Computed values

At the DFT-HSE06 level, ThSiS4 in I-42d shows a calculated energy gap of 3.08 eV. At the DFT-r2SCAN level, ordered W0.5Mo0.5C in P-6m2 shows a mean atomic volume of 10.4 Å³/atom. At the GW (G0W0 from r2SCAN) level, RuTeS in P213 (start: r²SCAN) shows a calculated energy gap of 0.75 eV. At the DFT-HSE06 level, CsCuNpS3 in Cmcm shows a calculated minimum direct band gap of 2.04 eV and a calculated SOC-corrected band gap of 1.90 eV. At the DFT-HSE06 level, Be4TiN4 in C2/c shows a calculated minimum direct band gap of 2.79 eV. According to DFT-r2SCAN, Ti5N6 in C2/m has a D_calc of 4.83 g/cm³, an energy relative to competing phases of 47 meV atom⁻¹, a cohesive energy per atom of 6.50 eV atom⁻¹ and an electronic density of states at the Fermi level N(EF) of 0.23 per eV per atom. At the DFT-r2SCAN level, Tl4Sr5O7 in P21/m shows a mean atomic volume of 20.0 Å³/atom. At the DFT-r2SCAN level, Hf22N23 in P-3m1 shows a net spin moment of 0.00 μB/atom. According to DFT-PBEsol, AgAl2O4 in P21/m has a surface area fraction of the dominant form on the equilibrium crystal shape of 74 % and a Wulff shape elongation of 1.01. At the r2SCAN+rVV10 level, a (0001)-oriented BSe surface in P-3m1 shows a semilocal ionization energy of 4.80 eV and a CBM depth below vacuum (semi-local functional) of 2.91 eV. According to DFT-r2SCAN, a (010)-oriented Ta3Mo8N18 surface in Amm2 has a surface formation energy of 2.32 J/m². According to RPBE, a (001)-oriented VNi5 surface in P2/m (remark: on (001), next to Ni) has a dissociative adsorption barrier of gas-phase CO2 (RPBE) of 1.23 eV, a RPBE transition-state energy for CO2 dissociation of 1.23 eV and a final-state energy EFS for CO2 dissociation (adjacent fragments, RPBE) of 0.30 eV. According to DFT-r2SCAN, CuIn4Nb5O20 in P2/c has a D_calc of 6.13 g/cm³, an energy relative to competing phases of 26 meV atom⁻¹ and a cohesive energy per atom of 5.79 eV atom⁻¹. At the DFT-r2SCAN level, a (210)-oriented CuAgAl surface in P4/nmm shows a workfunction of 4.28 eV. At the DFT-HSE06 level, MgInAl2AsSe4 in P1 shows a calculated energy gap of 2.74 eV. According to DFT-r2SCAN, Hf3S4 in P63/mmc has a mean atomic volume of 19.5 Å³/atom. At the HSEsol level, AgCdGaTe3 in Cm shows a net spin moment of 0.00 μB/atom. According to DFT-r2SCAN, a (111)-oriented cubic Laves phase YCo2 surface has a workfunction of 2.60 eV. At the r2SCAN+rVV10 level, Ca2Cd2As2Se in R-3m shows a D_calc of 5.17 g/cm³, an energy relative to competing phases of 10 meV atom⁻¹ and a cohesive energy per atom of 3.46 eV atom⁻¹. According to r2SCAN+rVV10, a (110)-oriented PbLaS surface in P4/nmm has a surface formation energy of 0.69 J/m². At the r2SCAN+U level, CaMnGeO4 in P21/c shows a ΔG_OH* of 0.03 eV, a η_OER of 0.69 V, a reaction Gibbs energy ΔG of the OH-to-O step of 1.92 eV and an abs(ΔG_O* − ΔG_OH* − 1.6 eV) of 0.32 eV. According to DFT-r2SCAN, a (11-22)-oriented La3Th2Si3C surface in P63/mcm has a workfunction of 2.88 eV. According to derived from HSE06, and from the study of self-trapping (r2SCAN, with the carrier's self-interaction removed), with any spin-orbit correction, Ba3TiO5 in I4/mcm has a calculated bandgap with any SOC correction, minus the depth of the hole polaron level of 2.90 eV. At the DFT-r2SCAN level, a (041)-oriented Sc2Pt5Al surface in Pbam shows a workfunction of 4.52 eV. At the DFT-r2SCAN level, a (021)-oriented Sr2Ag5Sn3 surface in Ibam shows a workfunction of 3.83 eV. At the r2SCAN+rVV10 level, ordered Ga0.5Al0.5Te in P63mc shows a D_calc of 4.74 g/cm³, an energy relative to competing phases of 1 meV atom⁻¹ and a cohesive energy per atom of 3.38 eV atom⁻¹. According to DFT-r2SCAN, Lu3Bi13O24 in R3 has a bulk modulus B of 56 GPa. According to DD-RSH-CAM with spin-orbit coupling, LaZrO2N in Pnma has a calculated energy gap of 3.18 eV. When it is measured, the band gap is 2.8 eV. According to r2SCAN+D4, Bi(TeO3)I in Pnma has a shear elastic modulus of 13 GPa and a Young's modulus E of 33 GPa. At the rev-vdW-DF2 level, Mo2Te3 in P21/m shows a D_calc of 7.39 g/cm³, an energy relative to competing phases of 95 meV atom⁻¹ and an electronic density of states at the Fermi level N(EF) of 0.18 per eV per atom. At the DFT-PBEsol level, BaBiO3 in Pnma shows an E_f of -1.84 eV atom⁻¹. According to DFT-HSE06, LaCdON in R-3m has a calculated energy gap of 1.81 eV.